Simulation summary

Compound  Symmetry  Case  Method  Remark  Result  experimental value
LiCo2Ni6Ga9As2  P2/m  -  PBEsol  -  density 7.75 g cm⁻³; E_hull (compound itself excluded from the hull) 81 meV per atom; Fermi-level density of states 0.32 per eV per atom  -
tantalum disilicide  No. 139  -  r2SCAN  -  bulk modulus 192 GPa  TaSi2 (P6422): bulk modulus 192.5 GPa (295 K, resonant ultrasound spectroscopy)
La₂MgPdO₆  No. 14  -  r2SCAN  -  enthalpy of formation -2.72 eV/atom  -
Li₁₂PtMo₅O₂₄  No. 1  (11̄0) slab  r2SCAN  may be polar  surface energy 0.44 J m-2  -
Sr₃Pd  No. 62  -  r2SCAN+rVV10  -  density 3.98 g cm⁻³; E_hull (compound itself excluded from the hull) 13 meV per atom; atomisation energy per atom 2.89 eV/atom; Fermi-level density of states 0.55 per eV per atom  -
Ba2BeSiO2N2  Pmna  -  r2SCAN+rVV10  -  enthalpy of formation -2.21 eV/atom  -
Ti₃Fe₂Co₄GaGe₂  No. 156  (112̄0) slab  r2SCAN  -  surface energy 2.11 J m-2  -
La₃Bi₅O₁₂  No. 12  -  r2SCAN, harmonic  -  frequency of the lowest-lying optic mode at the Brillouin-zone centre (r²SCAN, imaginary taken as negative) -200 cm-1; ω_max(Γ) (r2SCAN, no LO-TO splitting) 578 cm-1; minimum r2SCAN phonon frequency at cell-doubling zone-boundary points (negative if imaginary) -255 cm-1; wavenumber of the largest imaginary mode at the r²SCAN level (written as negative, 0 if absent) -255 cm-1; highest r2SCAN phonon frequency 590 cm-1  -
Na3GaO3  P21/c  (110) surface  r2SCAN  -  surface energy 0.73 J m-2  -
cubic indium digermanate  -  -  DD-r2SCANH with spin-orbit coupling  -  bandgap difference (lowest direct − fundamental, DD-r2SCANH) 0.00 eV  -
Ca₃Ta₂O₈  No. 88  -  r2SCAN  -  volume 13.1 Å^3/atom  -
Ti(HPO4)2·H2O  P21/c  -  r2SCAN+rVV10  -  enthalpy of formation -2.12 eV/atom  -